[r2SCAN+D3(BJ)] As2S3 [C2/m]: density = 3.764 g cm⁻³, average nearest-neighbor distance = 2.313 angstrom, lattice constant a = 13.38 angstrom, unit-cell edge length b = 3.554 angstrom, c-axis length = 9.175 angstrom, β (conventional cell) = 95.82 degrees [measured: As2S3 (auripigment (orpiment), P21/c): density 3.49 g/cm³]
[r²SCAN] SnSi3 [P-4m2]: minimum optical phonon frequency ω_min at the Γ point (imaginary modes negative) = 106.5 cm-1
[PBE+D4] zinc-blende aluminum nitride: calculated band-gap energy = 3.32 eV [measured: band gap 5.4 eV (zincblende, 298 K)]
[MACE-MPA-0 (machine-learned potential)] LaScN2 [P4/mmm], on the lattice of LaLuN2 (remark: without LO-TO splitting): highest Γ-point phonon frequency = 393 cm-1
[PBE] trigonal Al₄HfC₄ [P-3m1]: volume per atom = 11.8 Å³/atom
[SevenNet-0 (machine-learned potential)] tetragonal LuCoMnSi₂ [I-4m2]: C44 = 60.58 GPa
[LDA] rock-salt tantalum carbide [Fm-3m], -1.5% [111] uniaxial strain: DOS(EF) = 0.320 states/eV per atom, average electron speed at the Fermi level = 9.456 10⁵ m/s
[PBE] orthorhombic Ta₂Ru₃Al₃ [Pmmm]: DOS near EF (about ±0.2 eV) = 0.474 states/eV per atom
[r²SCAN] monoclinic Ti₈CN₃ [P2/m], at 9 gigapascals: volume per atom = 12.0 Å³/atom
[GFN1-xTB (tight binding)] CuPt-type InGaP₂, +1.5% [0001] uniaxial strain (remark: without LO-TO splitting): highest Γ-point phonon frequency = 339 cm-1 [measured: unstrained InGaP2 (alloy, F-43m): highest zone-centre phonon 372 cm⁻¹ (infrared transmission)]
[PBEsol] tetragonal Ca₂FeNbO₆ [P4/mmm]: magnetization M = 0.26 μ_B/atom
[PET-MAD-S 1.6 (machine-learned potential)] TiO2 [P42/nmc]: volume per atom = 9.9 Å³/atom [measured: TiO2 (P42/mnm): volume 10.39 Å³/atom (300 K, diffraction)]
[PBE] monoclinic Sc₅GaN₆ [C2/m]: calculated smallest direct gap = 1.156 eV
[PBE] CdZnTe2 [I-42d]: incompressibility = 40 GPa
[PBEsol] wurtzite cadmium selenide: arithmetic mean of the Voigt and Reuss shear moduli = 14.81 GPa, Hill Young's modulus EH = 40.58 GPa, C11 = 72.94 GPa, C12 = 44.45 GPa, C13 = 37.95 GPa [measured: shear modulus 15.29 GPa (polycrystal, 295 K, from pulse-echo speeds of sound), Young's modulus 42 GPa, C11 74 GPa (hexagonal, class 6mm), C12 45.2 GPa (single crystal, 298 K), C13 39.26 GPa (single crystal, 298 K)]
[CHGNet 0.3.0 (machine-learned potential)] LiBi [P4/mmm]: volume per atom = 24.7 Å³/atom